* IrMoO5 (Amm2), (001) biaxial strain, ε = +0.8%: PBEsol elastic strain energy 2.636 meV per atom, mean in-plane normal stress in the tension-positive convention 4.340 GPa
* ZrSeTe (P-6m2): LDA (remark: doubtful) DOS within ~0.2 eV of EF 0.405 states/eV per atom
* CaMgO2 (Fd-3m): SevenNet-0 (machine-learned potential) E_f -2.77 eV/atom
* CoAuNi2Si4 (Pm): PW91 DOS within ~0.2 eV of EF 0.326 states/eV per atom
* MgZnSSe (R3m): PBE (remark: doubtful; without LO-TO splitting) highest optical phonon frequency at Γ 327 cm⁻¹
* Cs2K3AgO2Te (P-4m2): LDA theoretical band gap 1.06 eV
* AgHF2 (R-3m), at 8 GPa: PBEsol crystal density 5.920 g/cm3, average nearest-neighbor distance ⟨dNN⟩ 1.443 Å, minimum first-shell coordination distance d_min of F 1.129 Å, first-shell F bond distance (max.) 1.129 Å, ΔV/V -26.03 %
* CoCu5Ni4 (P-6m2), external pressure of 10 GPa: PBEsol ΔV/V -4.480 %
* HfIN, 2D sheet, in-plane εxx = εyy = +2%: PET-OMat-S+D3(BJ) (machine-learned potential) elastic strain energy 10.74 meV per atom, mean in-plane 2D stress (positive = tensile) 4.181 N/m
* ordered Mg0.25Cd0.25Hg0.5Te (Pmm2), under uniaxial strain of +1.5% in the [001] direction, other dimensions fixed: r²SCAN theoretical minimum vertical band gap 0.586 eV
* ordered Nb0.5Ta0.5 (Cmmm): PBE DOS within ~0.2 eV of EF 1.431 states/eV per atom, ⟨vF⟩ 5.258 10⁵ m/s
* GaPS2Se2 (P2/m): PBE+D3(BJ) DOS within ~0.2 eV of EF 0.308 states/eV per atom
* vacancy-ordered double perovskite Cl6Cs2Pb, under uniaxial strain of +2.25% in the [111] direction: PBE lattice parameter a 10.87 Å, crystal density 3.545 g/cm3, average nearest-neighbor distance ⟨dNN⟩ 2.850 Å, minimum first-shell coordination distance d_min of Cl 2.575 Å, first-shell Cl bond distance (max.) 2.575 Å, mean transverse strain ε_trans -0.519 % [measured: unstrained Cl6Cs2Pb (K2PtCl6 type (J1_1), Fm-3m): a = 10.44 Å]
* YPaO4 (I41/amd), +4.5% biaxial strain in the (001) plane, other dimensions held: r²SCAN electron effective mass m* 2.55 m₀
* SnGe3O8 (C2/m), +0.5% uniaxial strain along [001]: PBEsol electron effective mass m* 0.23 m₀
* 3C-AlN, (110) biaxial strain, ε = +0.8%: PBE low-frequency dielectric constant 8.7 [measured: AlN (F-43m): static permittivity 8.07 (film, from the ellipsometric dielectric function)]